Computed values

[SOGGA11] FeCoSi (P3m1): DOS within ~0.2 eV of E_F = 0.844 states/eV per atom, spin polarization around the Fermi energy = -30.90 %, maximum local spin moment = 2.491 μ_B
[HSE06] CoNi2Se4 (C2/m, No. 12), -0.5% biaxial strain in the (010) plane: DOS within ~0.2 eV of E_F = 0.347 states/eV per atom
[WC] ZrSiO4 (zirconium silicate) (Cmmm, No. 65): volume per atom = 10.3 A^3/atom; vs measured: ZrSiO4 (I41/amd): volume = 10.91 Å³/atom (diffraction)
[r²SCAN+rVV10] LaLuV2O8 (I-4m2, No. 119): average electron effective mass = 1.22 m₀
[r²SCAN] Ba3SiF2 (Immm, No. 71): calculated bandgap = 0.00 eV
[MACE-MPA-0 (machine-learned potential)] Lu2CN2O2 (P-3m1, No. 164): lowest optical phonon frequency at Γ (imaginary shown as negative) = 92.17 cm⁻¹
[HISS+SOC] ScHfAl4 (F-43m, No. 216): calculated bandgap = 0.00 eV
[HSE06] Hf2Mo3 (R-3m, No. 166): DOS within ~0.2 eV of E_F = 0.722 states/eV per atom